r2SCAN meta-GGA gives the CaLaCu4 (011) surface (space group Imm2) (slab: large) an E_ads of H2O (r2SCAN) of -0.80 eV, an E_ads of NH3 (r2SCAN) of -0.78 eV and a r2SCAN adsorption energy difference (H2O minus NH3) of -0.018 eV.

r2SCAN meta-GGA predicts that Cr3B2 (space group P4/mbm) (non-spin-polarized) has an E_f of -0.30 eV atom⁻¹.

r2SCAN meta-GGA predicts that L-Mg2NF has a position of the hole polaron level relative to the valence band edge of 1.25 eV, a hole self-trapping energy of 0.32 eV and an activation energy for hole hopping of 0.04 eV.

r2SCAN meta-GGA predicts that the (211) surface of chalcopyrite ZnGeAs2 (space group I-42d) has a surface energy σ of 0.77 J/m².

r2SCAN+U, with HSE06's ε∞ predicts that CaLaCrMoO6 (space group Pc) has a highest optical phonon frequency for q → 0 including the nonanalytic term of 755 cm-1.

r2SCAN+U gives Ba7Cu24ZnO32 (space group P1) a shear modulus of 36 GPa and an E-modulus of 94 GPa.

r2SCAN+rVV10 gives the AlSiCN (010) surface (space group Pmc21) (remark: about 0.8 eV more on a face of like energy) an ionization energy (IE) calculated with a semilocal XC functional of 4.10 eV and a χ (semilocal DFT) of 1.86 eV.

r2SCAN+rVV10 predicts that pyrochlore Er2Sn2O7 has an E_f of -2.94 eV atom⁻¹.

r2SCAN meta-GGA gives Fe5Ni3 (space group P4/mmm) a volume per atom of 11.4 Å³/atom.

r2SCAN meta-GGA gives the Nb2Cu3Ga (10-10) surface (space group P63/mmc) a work function φ of 3.94 eV.

DFT (PBEsol) gives the Ti6ZnSb (30-31) surface (space group P-6m2) a surface energy σ of 1.86 J/m².

the study of a defect (r2SCAN, against HSE06's band edges) gives interstitial Fe in MgB7 (space group Imma) a mid-gap defect formation energy in the most favourable chemical-potential limit of 2.44 eV and an interstitial E_f at EF = Eg/2 (elemental chemical potential) of 2.02 eV.

r2SCAN meta-GGA predicts that the AgCdInPo3 (010) surface (space group Cm) has a surface energy σ of 0.22 J/m².

DD-r2SCANH with spin-orbit coupling predicts that Sr-åkermanite (Sr2MgSi2O7) (space group P-421m) has a lowest direct band-to-band transition energy minus band gap in DD-r2SCANH of 0.31 eV.

r2SCAN meta-GGA gives BaPdGa2Ge (space group I4mm) a shear modulus of 30 GPa and an E-modulus of 79 GPa.

r2SCAN meta-GGA predicts that Ni3Sn4 (space group C2/m) has a shear modulus of 55 GPa and an E-modulus of 143 GPa. When it is measured, the shear modulus is 50 GPa (293 K, from Young's modulus and Poisson's ratio measured in compression) and the Young's modulus is 118.4 GPa (polycrystal, ultrasonic pulse-echo).